Na2TeO4 (Pbcn) by hybrid DFT (HSE06) → calculated band gap Eg 3.89 eV
YLuCl6 (Fdd2) by hybrid DFT (HSE06) → calculated band gap Eg 6.24 eV
magnesium silicon phosphide (P4_12_12) by hybrid DFT (HSE06) → calculated band gap Eg 2.12 eV [lab value: MgSiP2 (I-42d): band gap 2.2 eV]
Al12Ga2ZnMoSb16 (I-42m) by hybrid DFT (HSE06) → calculated band gap Eg 0.80 eV